CaRhN (space group P4/mmm, #123); HSEsol; mean atomic volume 15.7 Å³ per atom
wurtzite ZnS (space group P63mc, #186), -1.6% uniaxial strain along [11-20]; Stillinger-Weber (force field); mean atomic volume 19.7 Å³ per atom; vs measured: unstrained ZnS (P63mc): volume 19.81 Å³/atom (diffraction)
ScZr4 (space group I4/m, #87); DFT (LDA); mean atomic volume 21.5 Å³ per atom
BaSrSi4 (space group F-43m, #216); DFT-PBEsol; mean atomic volume 22.5 Å³ per atom
Ta2ZrSi3C6 (space group P3m1); optB86b-vdW; mean atomic volume 12.6 Å³ per atom
TaNb3C4 (space group Pm-3m, #221); DFT (r2SCAN); mean atomic volume 11.2 Å³ per atom
Ba4Bi2O (space group I4mm); mBEEF; mean atomic volume 38.1 Å³ per atom
ZnIn4N4S (space group R3m); DFT-PBEsol; mean atomic volume 16.1 Å³ per atom